BiSbTeSe2 (R3m): theory against experiment

Lattice constant c: experiment: 29.41 Å (powder XRD of crushed crystals) | calculated: r²SCAN+D3 29.81 Å; DFT-PBEsol 29.02 Å; PBE+D3 28.92 Å; DFT-PBE 31.28 Å; r²SCAN+rVV10 29.81 Å; r²SCAN+D3(BJ) 29.61 Å; r²SCAN+D4 30.01 Å; revPBE+D3 28.54 Å; HSE06+D3 28.52 Å; DFT (LDA) 28.47 Å; PBE+D3(BJ) 28.77 Å; r²SCANh 30.59 Å; DFT-r2SCAN 30.69 Å; r²SCAN0 30.52 Å
Highest zone-center phonon (calculated without LO-TO splitting): experiment: 186.6 cm⁻¹ (5 K, polarised Raman scattering) | calculated: PET-OMAD-S+D3(BJ) (machine-learned potential) 183.3 cm⁻¹; PBE+D3(BJ) 180.9 cm⁻¹; rVV10 168.6 cm⁻¹; r²SCAN+D3(BJ) 183.4 cm⁻¹; optB88-vdW 170.9 cm⁻¹; SevenNet-0+D3(BJ) (machine-learned potential) 175 cm⁻¹; PET-MAD-S 1.6+D3(BJ) (machine-learned potential) 183.7 cm⁻¹; DFT (LDA) 181 cm⁻¹; MACE-MPA-0+D3(BJ) (machine-learned potential) 189.3 cm⁻¹; PET-OMat-S+D3(BJ) (machine-learned potential) 179.3 cm⁻¹; SevenNet-l3i5+D3(BJ) (machine-learned potential) 179.8 cm⁻¹; PBEsol+D3 186.6 cm⁻¹; r²SCAN+rVV10 185 cm⁻¹
Lattice constant a: experiment: 4.16 Å (powder XRD of crushed crystals) | calculated: r²SCAN+rVV10 4.174 Å; r²SCANh 4.183 Å; r²SCAN+D3(BJ) 4.174 Å; HSE06+D3 4.112 Å; PBE+D3(BJ) 4.168 Å; DFT-PBEsol 4.157 Å; DFT-PBE 4.217 Å; r²SCAN0 4.169 Å; r²SCAN+D4 4.177 Å; PBE+D3 4.166 Å; r²SCAN+D3 4.171 Å; DFT (LDA) 4.131 Å; revPBE+D3 4.138 Å; DFT-r2SCAN 4.194 Å